{"compound": "ordered Hf0.5Ti0.5Nb0.5Ta0.5C2", "space_group": "P-1", "system": "(100) in-plane biaxial strain of -1.6%", "method": "r²SCAN", "volume [Å^3/atom]": 11}
{"compound": "Al3Te2", "space_group": "R-3m", "method": "BEEF-vdW", "volume [Å^3/atom]": 25}
{"compound": "PdNiAu6", "space_group": "I4/mmm", "method": "GGA-PBEsol", "volume [Å^3/atom]": 16}
{"compound": "Co4V2Si3Ge", "space_group": "Amm2", "method": "PET-OMat-S (machine-learned potential)", "volume [Å^3/atom]": 13}
{"compound": "Rb2Si3Te5", "space_group": "C2/m", "method": "HISS", "volume [Å^3/atom]": 35}
{"compound": "B19 MoPt", "system": "[100] axis strained uniaxially by +1%", "method": "GGA-PBEsol", "volume [Å^3/atom]": 15}
{"compound": "Sb3GaN4", "space_group": "P3m1", "method": "MACE-MPA-0 (machine-learned potential)", "remark": "doubtful: it relaxed to a cell whose proportions differ from the given one's by over 8%", "volume [Å^3/atom]": 21}
{"compound": "c-boron nitride", "method": "LDA", "volume [Å^3/atom]": 6, "expt.": "volume = 5.91 Å³/atom (diffraction)"}
{"compound": "Li5MnPt6", "space_group": "Immm", "system": "AFM stacking of FM (110) layers", "method": "GGA-PBEsol", "volume [Å^3/atom]": 13}
{"compound": "PuZn2", "space_group": "Fd-3m", "method": "HSE", "volume [Å^3/atom]": 20, "expt.": "volume = 19.47 Å³/atom (diffraction)"}
{"compound": "C5H4Br2OS2", "space_group": "C2/c", "method": "HSE06+D3(BJ)", "volume [Å^3/atom]": 15, "expt.": "volume = 15.00 Å³/atom (100 K, diffraction)"}
{"compound": "MgCd3Zn2S6", "space_group": "P3m1", "system": "(11-20) in-plane biaxial strain of -2%", "method": "HSE", "volume [Å^3/atom]": 23}